Calculated properties

ordered Ga0.5Al0.5N in R-3m, #166, 3 GPa by DFT (PBEsol) → low-frequency dielectric constant 28.1
CaBr2, 2D slab by PBE0@PBE → calculated electronic band gap 7.28 eV
WN in P-6m2, #187, fixed TaN cell by DFT (PBEsol) → Debye temperature derived from elastic moduli 455.2 K
La2O2Se in P-3m1, #164 by PET-OMAD-S (machine-learned potential) → volume per atom 20.4 Å³ per atom [expt.: volume 20.44 Å³/atom (diffraction)]